Computed values

n-decane (C₁₀H₂₂), at 1 GPa | HSE06+D3 | theoretical smallest direct gap: 8.307 eV
C₄H₉NO₂Se (P1̄), +1% uniaxial strain along [010], other dimensions held | HSE06+D3(BJ) | theoretical smallest direct gap: 5.210 eV | hole mass (harmonic mean over directions): 2.592 m_e
C5H8Se3 (C2/c) | rVV10 | theoretical smallest direct gap: 1.594 eV
LaSH (P-6m2), at 12 GPa | HSE | theoretical smallest direct gap: 3.204 eV | hole mass (harmonic mean over directions): 0.355 m_e
Kr (Im3̄m) | HISS | theoretical smallest direct gap: 9.274 eV; vs observed: Kr (solid, Fm-3m): band gap = 11.6 eV (single crystal)
hexagonal La2O3 (P-3m1) | DD-PBE0 | theoretical smallest direct gap: 5.824 eV; vs observed: La2O3 (C-form, Ia-3): optical gap = 5.6 eV (film, onset of strong absorption, UV absorption edge)
TaNO (C2/m), +2.25% shear strain between [100] and [010] | HSE (remark: doubtful: the k-points may have missed a band edge, or a crossing of bands) | theoretical smallest direct gap: 3.601 eV; vs observed: unstrained TaNO (C2/m): smallest direct gap = 2.59 eV (powder, optical)
CsRbPtH₄ (I4̄m2), +1% uniaxial strain along [100] | HSE | theoretical smallest direct gap: 3.685 eV | energy relative to the unstrained cell: 0.083 meV/atom | uniaxial stress, positive in tension: 0.112 GPa
Na₄HgP₂ (R3̄m) | r²SCAN+rVV10 | theoretical smallest direct gap: 1.444 eV
Cs₄KCuO₂Te (P4/mmm), on the lattice of Cs4KCuO2Se | evGW0@r²SCAN | theoretical smallest direct gap: 2.058 eV
PN₂Cl₅ (P1), at 1.5 GPa | PBEsol0 | theoretical smallest direct gap: 5.206 eV
SrCu₂GeS₄ (I4̄2m) | r²SCAN | theoretical smallest direct gap: 1.131 eV